Calculated properties

* AlGa5Se3S3, point defect V(Ga)[0] (next to 1 Al, 2 S and 1 Se) in a sheet, periodic cell with 36 atoms: r2SCAN work function Φ 5.9 eV
* trigonal InGa2SbAs2 [P3m1], (11-20) facet, 8.6 Å thick film: AM05 CBM depth below vacuum 3.7 eV
* cubic La4Sn3 [I-43d]: SCAN near-Fermi-level density of states (DOS, window half-width ≈ 0.4 eV) 0.557 states/eV per atom
* orthorhombic PtSi [Pnma], neutral Pt vacancy, 32-atom cell: PBE average outward relaxation of the first-neighbor shell around the defect -0.112 angstrom, maximum atomic displacement in the host lattice 0.246 angstrom
* tetragonal Hf2TaNbC4 [P4/mmm]: PET-MAD-S 1.6 (machine-learned potential) Hill-averaged shear modulus GH 167.3 GPa, Young's modulus (Voigt–Reuss–Hill average) 408.7 GPa, elastic tensor component C11 464.0 GPa, elastic tensor component C12 189.4 GPa, elastic tensor component C13 80.89 GPa, elastic tensor component C33 567.1 GPa
* orthorhombic W2SiGe [Pmm2], point defect V(W)[0] (next to 2 Ge and 4 Si), 32-atom cell, chemical potentials of the pure elements: r2SCAN (remark: doubtful: it includes the strain energy of another functional's geometry) E_form 2.2 eV
* orthorhombic PtPdSi2 [Pmn21], (1 0 0) facet, 7.1 Å thick film: r2SCAN (remark: doubtful: it includes the strain energy of another functional's geometry) E_surf 1.5 J/m²
* tetragonal ScAg2 [I4/mmm], (1 0 0) facet, 5.4 Å thick film: PBEsol (remark: doubtful: it includes the strain energy of another functional's geometry) E_surf 1.6 J/m²
* rhombohedral Li2TaNbO6 [R3], point defect H(i)[0], periodic cell with 40 atoms: PBE calculated widest DOS gap near the Fermi level EF 3.260 eV, calculated energy gap between occupied and unoccupied states 0.000 eV
* tetragonal ZrTiO4 [I-4m2], (1 0 0) facet, 7.8 Å thick film: PBEsol CBM depth below vacuum 4.0 eV
* TaMoC2 [P-6m2]: PBEsol K0 340 GPa
* trigonal HfNbCN [P3m1], point defect S(N), 1 out of 9: PBEsol substitution energy E_sub 2.4 eV
* orthorhombic NbWGeSi3 [Amm2], (0 1 0) facet, 4.6 Å thick film: PBEsol work function Φ 4.3 eV
* FeNiB2 [Pmn21], (010) surface, 15.3 Å film: SevenNet-0 (machine-learned potential) E_surf 1.6 J/m²
* trigonal MgGeN2 [P3m1], (11-20) facet, 9.7 Å thick film: PBE+D3(BJ) (remark: doubtful: it includes the strain energy of another functional's geometry) E_surf 1.5 J/m²
* cubic PdPt3 [Pm-3m]: EAM (force field) volume per atom 15 Å³/atom
* ThCr2Si2-type LaPd2As2, point defect Au(Pd), 1 out of 10: r2SCAN+SOC near-Fermi-level density of states (DOS, window half-width ≈ 0.4 eV) 0.321 states/eV per atom
* triclinic Hg2Mg3ZnSe6 [P1]: MACE-MPA-0 (machine-learned potential) K0 44 GPa
* orthorhombic TiSi [Cmmm]: PBE lattice parameter along the a axis 3.639 angstrom, b lattice parameter 4.199 angstrom, c 3.817 angstrom, D_calc 4.325 g/cm3, average nearest-neighbor distance 2.637 angstrom, Ti–neighbour distance averaged over the 12 closest atoms 2.751 angstrom; vs observed: TiSi (orthorhombic, Pnma): density 4.34 g/cm³ (printed as specific gravity)
* NbO2 [Fddd]: LDA volume per atom 11 Å³/atom; vs observed: NbO2 (I41/a): volume 11.71 Å³/atom (diffraction)
* monoclinic HfAl3 [C2/m], point defect V(Al)[0] (site 1 of 3), periodic cell with 32 atoms: r2SCAN near-Fermi-level density of states (DOS, window half-width ≈ 0.4 eV) 0.256 states/eV per atom
* L12 TiPt3 [Pm-3m], (1 1 1) facet, 11.3 Å thick film: PET-OMAD-S (machine-learned potential) E_surf 1.8 J/m²
* trigonal Mg5ZnO6 [P31m], point defect V(Mg)[0] (site 2 of 2), periodic cell with 36 atoms: r2SCAN net spin magnetization integrated over the cell 2 μB, maximum local spin moment 0.338 μB
* monoclinic Li3AlGa2S3Se3 [Cm]: r2SCAN formation energy -1.1 eV atom⁻¹